Computed values

Within PET-OMat-S (machine-learned potential), tetragonal LiLaRu2O6 [P4/mmm] (pressure: 10 GPa) is found to have a cell volume per atom of 11.5 Å³ per atom.
Within PET-MAD-S 1.6 (machine-learned potential), tetragonal Tl2SnPbI6 [P4/mmm] is found to have a cell volume per atom of 47.7 Å³ per atom.
Measurements on TiO2 (P42/mnm) find a volume of 10.41 Å³/atom (diffraction). trigonal titanium dioxide (TiO2) [P3121] was studied in PET-MAD-S 1.6+D3(BJ) (machine-learned potential), where its cell volume per atom equals 19.6 Å³ per atom.
orthorhombic HfZrTi2N4 [Pmmm] ((010) in-plane biaxial strain of -0.8%) was studied in DFT (r2SCAN), where its cell volume per atom equals 10.7 Å³ per atom.
Within PET-OMAD-S (machine-learned potential), SiSn [Cm] (+1.5% biaxial strain in the (001) plane) is found to have a cell volume per atom of 26.9 Å³ per atom.
When PbSnO3 (Fd-3m) at ambient pressure is measured, the volume is 15.39 Å³/atom (diffraction). Within SevenNet-l3i5 (machine-learned potential), cubic perovskite lead metastannate [Pm-3m] (pressure: 3 GPa) is found to have a cell volume per atom of 13.8 Å³ per atom.
monoclinic molybdenum sulfide selenide (MoSeS) [C2/m] ((100) in-plane biaxial strain of +2%) was studied in PBE+D3(BJ), where its cell volume per atom equals 19.2 Å³ per atom.
Ge9Si7 [Pm] was studied in GFN1-xTB (tight binding), where its cell volume per atom equals 23.2 Å³ per atom.
In experiments on SiO2 (P41212), the volume is 14.27 Å³/atom (diffraction). Within DFT (PBE), alpha-cristobalite silica is found to have a cell volume per atom of 15.4 Å³ per atom.
rhombohedral Pb2NbTiO6 [R3m] was studied in SevenNet-l3i5 (machine-learned potential), where its cell volume per atom equals 13.3 Å³ per atom.
RuZr3Ni2Si3 [P3m1] was studied in r2SCAN+rVV10, where its cell volume per atom equals 17.0 Å³ per atom.
Within DFT (LDA), Bi2Te2Se [R-3m] (-1.5% biaxial strain in the (0001) plane) is found to have a cell volume per atom of 31.1 Å³ per atom.
Within PET-OMat-S (machine-learned potential), trigonal InGaAlAs3 [P3m1] is found to have a cell volume per atom of 25.6 Å³ per atom.
Within bond-order (force field), trigonal Cd3Se2Te [P3m1] ((0001) in-plane biaxial strain of +2%) is found to have a cell volume per atom of 30.3 Å³ per atom.
Within MACE-MPA-0 (machine-learned potential), rhombohedral MgGeSb2 [R3m] is found to have a cell volume per atom of 32.8 Å³ per atom.
In experiments on unstrained AlPS4 (P222), the volume is 23.99 Å³/atom (diffraction). orthorhombic aluminum thiophosphate (AlPS4) [I222] ((001) in-plane biaxial strain of +2.4%) was studied in rev-vdW-DF2, where its cell volume per atom equals 24.5 Å³ per atom.
Within SevenNet-l3i5 (machine-learned potential), orthorhombic PdNiAg2 [Pmmm] ((010) in-plane biaxial strain of -0.8%) is found to have a cell volume per atom of 15.7 Å³ per atom.
Within rev-vdW-DF2, Mg3ZnS4 [R-3m] is found to have a cell volume per atom of 17.7 Å³ per atom.
monoclinic ordered Hf0.5Zr0.5Cl4 [P2] ((001) in-plane biaxial strain of +3%) was studied in PET-OMAD-S+D3(BJ) (machine-learned potential), where its cell volume per atom equals 26.8 Å³ per atom.
Within DFT (PBEsol), tetragonal Hf3NbO8 [I-42m] (uniaxial strain ε = -0.5% along [001]) is found to have a cell volume per atom of 10.8 Å³ per atom.
tetragonal Pb2GeSiO8 [P-4m2] was studied in AM05, where its cell volume per atom equals 26.5 Å³ per atom.
In the lab, HfB2 (P6/mmm) shows a volume of 9.90 Å³/atom (diffraction). Within DFT (PBEsol), AlB2-type hafnium diboride is found to have a cell volume per atom of 9.8 Å³ per atom.
In experiments on unstrained ScCo3B2 (P6/mmm), the volume is 10.27 Å³/atom (diffraction). hexagonal ScCo3B2 [P6/mmm] ((11-20) in-plane biaxial strain of +1.5%) was studied in PET-MAD-S 1.6 (machine-learned potential), where its cell volume per atom equals 10.2 Å³ per atom.
KZnWNbO6 [F-43m] was studied in DFT (PBE), where its cell volume per atom equals 12.6 Å³ per atom.
PbSn4S5 [I4/mmm] was studied in DFT (r2SCAN), where its cell volume per atom equals 24.8 Å³ per atom.
orthorhombic ordered AlP0.25As0.75 [Pmm2] was studied in DFT (PBEsol), where its cell volume per atom equals 22.3 Å³ per atom.
Within PET-OMat-S (machine-learned potential), monoclinic AlGaSbAs [Cm] is found to have a cell volume per atom of 26.9 Å³ per atom.
Within DFT (r2SCAN), B3N2As [P3m1] is found to have a cell volume per atom of 8.3 Å³ per atom.
In experiments on AgGaS2 (I-42d), the volume is 21.30 Å³/atom (diffraction). chalcopyrite AgGaS2 [I-42d] was studied in MACE-MPA-0 (machine-learned potential), where its cell volume per atom equals 22.2 Å³ per atom.
TaVH [Cm] was studied in MACE-MPA-0 (machine-learned potential), where its cell volume per atom equals 11.5 Å³ per atom.
trigonal AgPd [P3m1] ((11-20) in-plane biaxial strain of +2.4%) was studied in EAM (force field), where its cell volume per atom equals 16.3 Å³ per atom.
Si5CGe4 [R3m] (+2% uniaxial strain along [0001]) was studied in MACE-MPA-0 (machine-learned potential), where its cell volume per atom equals 19.8 Å³ per atom.